Compound & Space group & Case & measured & Method & Remark & Result \\
\hline
stannite-type Cu2ZnSnS4 & - & - & - & DFT (PBE) & - & theoretical widest gap near the Fermi level 0.499 eV; theoretical gap between filled and empty levels 0.000 eV \\
HgMgSe2 & P3m1, No. 156 & - & - & HSE06 hybrid DFT & - & theoretical widest gap near the Fermi level 1.237 eV; theoretical gap between filled and empty levels 1.237 eV \\
NaYbS2 & R-3m, No. 166 & H_i^0, 28-atom simulation cell & undoped NaYbS2 (R-3m): optical gap 2.7 eV (roughly, at an unstated temperature, by optical absorption) & HSE03 & 4f levels left out; 4f moments left out & theoretical widest gap near the Fermi level 1.190 eV; theoretical gap between filled and empty levels 1.186 eV; net spin moment of the cell 1 μB; largest spin moment on one atom 0.204 μB \\
InAl2Sb2As & P3m1, No. 156 & S_Sb (next to 4 Al), site fraction 1/8 & - & HSE06 hybrid DFT & - & theoretical widest gap near the Fermi level 0.911 eV; theoretical gap between filled and empty levels 0.000 eV \\
ScGa2AlN4 & P-42m & neutral Al-on-Sc antisite, 32-atom cell & - & revTPSS & - & theoretical widest gap near the Fermi level 2.488 eV; theoretical gap between filled and empty levels 2.488 eV \\
Ge3Si5 & Pm, No. 6 & P_Si (site 1 of 5), site fraction 1/20 & - & rev-vdW-DF2 & - & theoretical widest gap near the Fermi level 0.511 eV; theoretical gap between filled and empty levels 0.000 eV \\
MgZnO2 & Pmmm, No. 47 & - & MgZnO2 (alloy, P63mc): band gap 4.5 eV (film) & revPBE & - & theoretical widest gap near the Fermi level 2.407 eV; theoretical gap between filled and empty levels 2.407 eV \\
Ga4Se3S & P3m1, No. 156 & V_S^0, 32-atom simulation cell, -2.4% equibiaxial strain parallel to (0001) & - & DFT-LDA & - & theoretical widest gap near the Fermi level 0.356 eV; theoretical gap between filled and empty levels 0.356 eV \\
wurtzite ZnS & P6_3mc, No. 186 & Cd_Zn, site fraction 1/18 & undoped ZnS (2H, P63mc): band gap 3.91 eV (2 K, gap at Gamma) & DFT (PBEsol) & - & theoretical widest gap near the Fermi level 2.056 eV; theoretical gap between filled and empty levels 2.056 eV \\
6H-perovskite NaBa3Ru2O9 & - & La_Ba (site 1 of 2), site fraction 1/6 & - & HSE06 hybrid DFT & not the ground state; doubtful & theoretical widest gap near the Fermi level 0.920 eV \\
W3MoSSe7 & P3m1, No. 156 & S_Se^0 (site 7 of 7), 36-atom simulation cell & - & DFT (PBE) & - & theoretical widest gap near the Fermi level 0.760 eV; theoretical gap between filled and empty levels 0.760 eV \\
Al2InN3 & Cmc2_1, No. 36 & P_N (3-fold site), site fraction 1/18 & - & PBE0+D3(BJ)-ATM & - & theoretical widest gap near the Fermi level 3.209 eV; theoretical gap between filled and empty levels 3.209 eV \\